## tetragonal TaPdZn2 in P4/mmm
r²SCAN results
crystallographic density D_x: 11.69 g/cm³
mean distance to the closest neighbouring atom: 2.663 Å
lattice constant a: 2.904 Å
length of lattice vector c: 7.040 Å
mean bond length between the Ta site and its 12 nearest neighbours: 2.831 Å

## monoclinic Ga4AsP3 in Cm
GGA-PBEsol results
polycrystalline longitudinal sound velocity: 5.731 km s⁻¹
transverse sound velocity v_t of the polycrystalline aggregate: 3.339 km s⁻¹
elastic Debye temperature θ_D: 401.7 K

## AlB2-type VB2 in P6/mmm
HSE12s results
calculated energy gap: 0.00 eV
measured: band gap = 0 eV (a metal, no gap)

## Nb5CN4 in P-6m2
MACE-MPA-0 (machine-learned potential) results
bulk modulus B: 360 GPa

## Ag4TeS7 in P1
PET-OMat-S (machine-learned potential) results
mean atomic volume: 24.1 Å³ per atom

## tetragonal NbVBr6 in I4/mmm
r²SCAN results
mean atomic volume: 34.9 Å³ per atom

## cubic Cs2SrCdCl6 in Fm-3m
HSE results
ΔE_f: -2.02 eV atom⁻¹

## Nb5V2 in R-3m
GGA-PBEsol results
near-Fermi-level density of states (DOS, window half-width ≈ 0.2 eV): 1.504 states/eV per atom

## cubic Au3VTe4 in P-43m
HSE results
lowest ω_opt(Γ) (< 0 if imaginary): 34.19 1/cm

## orthorhombic CaCdZn3Se5 in Imm2
GGA-PBEsol results
lowest ω_opt(Γ) (< 0 if imaginary): 19.83 1/cm

## monoclinic MgGa2Se2Te2 in C2, +2% equibiaxial strain in (100)
r2SCAN+D3(BJ) results
strain-induced change in total energy: 3.645 meV per atom
average in-plane stress (σ_xx + σ_yy)/2 (tensile > 0): 0.995 GPa

## tetragonal Ca2LaSc in P4mm
GGA-PBEsol results
near-Fermi-level density of states (DOS, window half-width ≈ 0.2 eV): 1.236 states/eV per atom
G_H: 13.86 GPa
E_VRH: 35.15 GPa
C11: 48.70 GPa
C12: 3.24 GPa
C13: 22.63 GPa

## SrMg2Au in Cmcm
r2SCAN+SOC results
near-Fermi-level density of states (DOS, window half-width ≈ 0.2 eV): 0.514 states/eV per atom

## KAlSiO4 in I-4
HLE17 results
m_h* (harmonic average over directions): 2.858 m0

## α-oxygen
HSE06+D3 results
magnetic moment: 1.00 μB/atom

## orthorhombic MnPdPt2O6 in Cmmm
r²SCAN results
remark: not the ground state
near-Fermi-level density of states (DOS, window half-width ≈ 0.4 eV): 0.107 states/eV per atom
DOS spin polarization near E_F: 13.15 %
frequency of the highest optical mode at Γ in the computed cell: 706.4 1/cm
maximum spin magnetic moment on a single atom: 4.388 μB
E_mix (ref. MnPt3O6 and MnPd3O6, both Cmmm): -32.18 meV per atom